{"compound": "TiPt2Al5", "space_group": "I4/mmm", "method": "PBEsol", "softest optical mode frequency at q = 0 (negative if unstable) [cm⁻¹]": 78.97}
{"compound": "LaCrRh6", "space_group": "P4/mmm", "method": "r²SCAN", "calculated band gap Eg [eV]": 0.00}
{"compound": "CuAs2O4", "space_group": "P42/mbc", "system": "-1.5% biaxial strain in the (110) plane", "method": "rev-vdW-DF2", "calculated band gap Eg [eV]": 0.58}
{"compound": "Mo3Rh4Ni", "space_group": "Cmm2", "method": "vdW-DF-cx", "DOS within ~0.2 eV of EF [states/eV per atom]": 1.008}
{"compound": "bilayer nickelate La326", "method": "AM05", "DOS within ~0.4 eV of EF [states/eV per atom]": 0.665}
{"compound": "TiW2", "space_group": "Fd-3m", "method": "vdW-DF-C09", "DOS within ~0.2 eV of EF [states/eV per atom]": 0.442}
{"compound": "Li2HgSiSe4", "space_group": "I-42m", "method": "WC", "atomic volume [Å³/atom]": 23.6}
{"compound": "VCoGe2", "space_group": "P4/nmm", "system": "-0.5% biaxial strain parallel to (001)", "method": "MS1", "DOS within ~0.2 eV of EF [states/eV per atom]": 0.646}
{"compound": "sodium tetraselenophosphate", "space_group": "Pmn21", "method": "AM05", "remark": "doubtful", "reciprocal of the direction-averaged inverse hole effective mass [m0]": 2.084}
{"compound": "Au2Cu3", "space_group": "C2/m", "method": "RPA@r2SCAN", "E − E(R-3m) [meV/atom]": -88.15}
{"compound": "YFeI", "space_group": "P-3m1", "method": "LDA", "DOS within ~0.2 eV of EF [states/eV per atom]": 0.564, "DOS spin polarization near EF [%]": 25.69, "largest local spin magnetic moment μ_spin [Bohr magnetons]": 1.228}
{"compound": "Y2Pt2In", "space_group": "P4/mbm", "system": "biaxially strained by +3% in the (001) plane, cell otherwise fixed", "method": "PBEsol+D3(BJ)+SOC", "remark": "doubtful", "DOS within ~0.2 eV of EF [states/eV per atom]": 0.544}
{"compound": "CdPtSi", "space_group": "Pnma", "method": "TM", "atomic volume [Å³/atom]": 16.5}
{"compound": "Cd4HgTe2Se3", "space_group": "Cm", "method": "SevenNet-l3i5 (machine-learned potential)", "softest optical mode frequency at q = 0 (negative if unstable) [cm⁻¹]": 18.83}
{"compound": "C4H6O2S2", "space_group": "P-1", "method": "r2SCAN+D3(BJ)", "atomic volume [Å³/atom]": 10.5, "measured": "volume 10.92 Å³/atom (153 K, diffraction)"}
{"compound": "titanium dichloride", "space_group": "Fmm2", "system": "+1% biaxial strain parallel to (010)", "method": "HSE06+D3", "remark": "doubtful", "reciprocal of the direction-averaged inverse hole effective mass [m0]": 0.647}
{"compound": "Mn2Pt3Zn", "space_group": "P-3m1", "method": "r²SCAN", "remark": "not the ground state", "enthalpy of formation [eV per atom]": -0.64}
{"compound": "YMgAsO", "space_group": "P4/nmm", "method": "PBEsol", "calculated smallest direct gap [eV]": 1.135}
{"compound": "HfNi4S4", "space_group": "I-42m", "system": "+0.5% biaxial strain parallel to (110)", "method": "PBEsol", "DOS within ~0.2 eV of EF [states/eV per atom]": 0.819, "strain energy [meV/atom]": 0.368, "mean in-plane normal stress in the tension-positive convention [GPa]": 0.722}
{"compound": "Mo2NiCo", "space_group": "P4/mmm", "method": "MACE-MPA-0 (machine-learned potential)", "atomic volume [Å³/atom]": 13.1}
{"compound": "Pd5AgSe", "space_group": "P4/mmm", "method": "r2SCAN+rVV10", "enthalpy of formation [eV per atom]": -0.15}
{"compound": "GeTa2Se4", "space_group": "C2/m", "method": "r²SCAN", "enthalpy of formation [eV per atom]": -0.64}
{"compound": "Pb6S5Se", "space_group": "C2/m", "system": "-0.8% [100] uniaxial strain", "method": "M06-SX", "calculated band gap Eg [eV]": 0.83}
{"compound": "Ge3ZnS3Se", "space_group": "R3m", "method": "PBEsol", "density [g/cm³]": 5.051, "avg. NN distance rNN [Å]": 2.632, "unit-cell parameter a [Å]": 3.779, "lattice parameter c [Å]": 36.56, "⟨d⟩ from the Ge site to its 6 NNs [Å]": 2.695}